First-principles data

HSE03 predicts that yttrium scandium nitride (YSc₂N₃) (space group P2/m) has a calculated widest DOS gap near the Fermi level EF of 0.683 eV and a calculated energy gap between occupied and unoccupied states of 0.683 eV.
HSEsol gives a neutral magnesium vacancy (site 3 of 3) in magnesium zinc selenide (MgZnSe₂) (space group P3m1) (36-atom cell) (remark: doubtful: the moment doesn't fit the electron count, so bands are partly filled on this k-mesh) a calculated widest DOS gap near the Fermi level EF of 1.862 eV, a calculated energy gap between occupied and unoccupied states of 0.000 eV, a total magnetic moment per cell of 1 Bohr magnetons and a largest single-site spin moment (m_max) of 0.408 Bohr magnetons.
Experiment gives Cd0.5Zn0.5S0.5Se0.5 (wurtzite, P63mc) a band gap of 2.43 eV (film, 300 K, optical transmission). PBE predicts that phosphorus at the sulfur position in CdZnSSe (space group R3m) (14.3% P) has a calculated widest DOS gap near the Fermi level EF of 0.742 eV and a calculated energy gap between occupied and unoccupied states of 0.000 eV.
Measurements on undoped CaS (NaCl type, Fm-3m) find a band gap of 4.43 eV (single crystal, 2 K, indirect, X conduction band to Γ valence band). PBEsol gives a neutral sulfur vacancy in calcium sulfide (CaS) (space group R3̄m) (under +1.2% of biaxial strain in the (111) plane, 32-atom cell) a calculated widest DOS gap near the Fermi level EF of 1.998 eV and a calculated energy gap between occupied and unoccupied states of 0.483 eV.
PBEsol predicts that a neutral F vacancy (next to 4 Cs and 2 K) in CsKF2 (space group P4/mmm) (32-atom cell) has a calculated widest DOS gap near the Fermi level EF of 4.452 eV and a calculated energy gap between occupied and unoccupied states of 0.000 eV.
Measurements on GaP0.5As0.5 (alloy, F-43m) find a band gap of 2.05 eV. PBE predicts that Ga2PAs (space group R3m) has a calculated widest DOS gap near the Fermi level EF of 0.697 eV and a calculated energy gap between occupied and unoccupied states of 0.697 eV.
PBE gives a neutral phosphorus vacancy in In₂AlPAs₂ (space group Cm) (36-atom cell) a calculated widest DOS gap near the Fermi level EF of 0.583 eV and a calculated energy gap between occupied and unoccupied states of 0.000 eV.
r2SCAN+D3(BJ) predicts that a neutral Si vacancy in Si2N2O (space group Cmc21) (30-atom cell) has a calculated widest DOS gap near the Fermi level EF of 3.940 eV and a calculated energy gap between occupied and unoccupied states of 0.605 eV.
HSE06@PBE gives antimony at the germanium position in Li₄GeO₄ (space group Cmcm) (1 in 4) a calculated widest DOS gap near the Fermi level EF of 2.790 eV, a calculated energy gap between occupied and unoccupied states of 1.415 eV, a total magnetic moment per cell of 1 Bohr magnetons and a largest single-site spin moment (m_max) of 0.160 Bohr magnetons.
When SnSSe (alloy, P-3m1) is measured, the band gap is 1.59 eV (nanostructure, diffuse reflectance). PBE+D3(BJ) gives P substituting for S (site 2 of 3) in SnSSe (space group P3m1) (1 in 12) a calculated widest DOS gap near the Fermi level EF of 0.221 eV.
r2SCAN gives Ga₆As₅Sb (space group P1) a calculated widest DOS gap near the Fermi level EF of 0.332 eV and a calculated energy gap between occupied and unoccupied states of 0.332 eV.
HSE06@PBE predicts that a neutral gallium vacancy in gallium aluminum nitride (GaAlN₂) (space group P3m1) (36-atom cell) has a calculated widest DOS gap near the Fermi level EF of 1.878 eV, a calculated energy gap between occupied and unoccupied states of 0.620 eV, a total magnetic moment per cell of 3 Bohr magnetons and a largest single-site spin moment (m_max) of 0.230 Bohr magnetons.
HSE06 gives zinc gallium aluminum oxide (Zn₂GaAl₃O₈) (space group R3̄m) a calculated widest DOS gap near the Fermi level EF of 5.510 eV and a calculated energy gap between occupied and unoccupied states of 5.510 eV.
In the lab, MgZn2O3 (alloy, P63mc) shows a band gap of 3.99 eV (film, optical transmission). PBE gives a neutral magnesium antisite on the zinc site (site 2 of 2) in magnesium zinc oxide (MgZn₂O₃) (space group P31m) (36-atom cell) a calculated widest DOS gap near the Fermi level EF of 1.579 eV and a calculated energy gap between occupied and unoccupied states of 1.579 eV.
PBEsol gives lithium lanthanum titanium oxide (LiLaTi₂O₆) (space group Pmm2) a calculated widest DOS gap near the Fermi level EF of 2.142 eV and a calculated energy gap between occupied and unoccupied states of 2.142 eV.
When YTaO4 (P2/c) is measured, the optical gap is 5.1 eV (at an unstated temperature, from absorption and luminescence, on a powder). HSE06@PBE gives M'-YTaO₄ a calculated widest DOS gap near the Fermi level EF of 5.946 eV and a calculated energy gap between occupied and unoccupied states of 5.946 eV.
HSE06 gives a neutral O vacancy (site 2 of 8) in HfTi3O8 (space group Pm) (24-atom cell) a calculated widest DOS gap near the Fermi level EF of 3.116 eV and a calculated energy gap between occupied and unoccupied states of 1.125 eV.
HSE06 gives a neutral molybdenum antisite on the selenium site (site 1 of 7) in W₂Mo₂Se₇Te (space group Cm) (24-atom cell) a calculated widest DOS gap near the Fermi level EF of 0.945 eV, a calculated energy gap between occupied and unoccupied states of 0.945 eV, a total magnetic moment per cell of 2 Bohr magnetons and a largest single-site spin moment (m_max) of 2.056 Bohr magnetons.
PBE0 gives a neutral tungsten antisite on the sulfur site (site 2 of 3) in WMoS₃Se (space group P3m1) (24-atom cell) a calculated widest DOS gap near the Fermi level EF of 0.799 eV and a calculated energy gap between occupied and unoccupied states of 0.000 eV.
HSE06 gives a neutral oxygen vacancy (next to 2 Ge and 1 Sn) in SnGe₂SiO₈ (space group P2) (24-atom cell) a calculated widest DOS gap near the Fermi level EF of 2.160 eV and a calculated energy gap between occupied and unoccupied states of 2.160 eV.
PBE predicts that a neutral arsenic antisite on the aluminum site in AlBAs₂ (space group R3m) (28-atom cell) has a calculated widest DOS gap near the Fermi level EF of 0.308 eV and a calculated energy gap between occupied and unoccupied states of 0.216 eV.
HSE06 gives sodium lithium silver chloride (NaLiAg₂Cl₄) (space group Pmm2) a calculated widest DOS gap near the Fermi level EF of 3.566 eV and a calculated energy gap between occupied and unoccupied states of 3.566 eV.
PBEsol gives a neutral oxygen vacancy (site 5 of 5) in barium strontium titanium oxide (Ba₂SrTi₃O₉) (space group Pm) (30-atom cell) (remark: doubtful: the moment doesn't fit the electron count, so bands are partly filled on this k-mesh) a calculated widest DOS gap near the Fermi level EF of 1.813 eV and a calculated energy gap between occupied and unoccupied states of 0.000 eV.
HSE06 gives phosphorus at the sulfur position (site 1 of 2) in SrLa₂S₂Se₂ (space group Cc) (25% P) (remark: doubtful: a missing or small moment may come from starting with too little spin, or none) a calculated widest DOS gap near the Fermi level EF of 1.336 eV, a calculated energy gap between occupied and unoccupied states of 0.000 eV, a total magnetic moment per cell of 0.000 Bohr magnetons and a largest single-site spin moment (m_max) of 0.000 Bohr magnetons.